{"compound": "long-period superstructure epsilon-Cu3Sn", "method": "r²SCAN+rVV10", "energy of formation [eV/atom]": 0.01, "experiment": "Cu3Sn (orthorhombic Cu3Ti type, Pmmn): formation enthalpy -32.8 kJ/mol"}
{"compound": "delafossite CuInO2", "method": "SCAN", "remark": "without LO-TO splitting", "top optical phonon [cm-1]": 676, "experiment": "highest zone-centre phonon 678 cm⁻¹ (3-layer polytype, powder, Raman)"}
{"compound": "LiMnPO4", "space_group": "Pnma", "method": "r²SCAN+D4, with HSE06's ε∞", "static permittivity": 9.1}
{"compound": "ordered Mg0.75Cd0.25", "space_group": "P6_3/mmc", "method": "rVV10", "energy of formation [eV/atom]": -0.07, "experiment": "formation enthalpy -22.6 kJ/mol for Mg3Cd (DO19)"}
{"compound": "XA-type Fe2CoSi", "method": "revPBE+D3", "spin moment of Fe [μB]": 2.62, "spin moment of Co [μB]": 1.07}
{"compound": "B1 KCl", "method": "vdW-DF2", "elastic constant C33 [GPa]": 47.6, "elastic constant C44 [GPa]": 6.4, "elastic constant C66 [GPa]": 6.4, "experiment": "C44 6.5 GPa (single crystal)"}
{"compound": "O'3-NaNiO2", "space_group": "C2/m", "method": "r²SCAN+D4", "isotropic shear modulus [GPa]": 82.6, "isotropic Young's modulus [GPa]": 205, "isotropic Poisson's ratio": 0.243, "elastic constant C11 [GPa]": 223, "elastic constant C12 [GPa]": 85.1, "elastic constant C13 [GPa]": 64.2}
{"compound": "paraelectric SbSI", "space_group": "Pnma", "method": "rev-vdW-DF2", "energy of formation [eV/atom]": -0.35, "experiment": "SbSI (phase not stated): formation enthalpy -25.4 kcal/mol (vapour pressure measurement)"}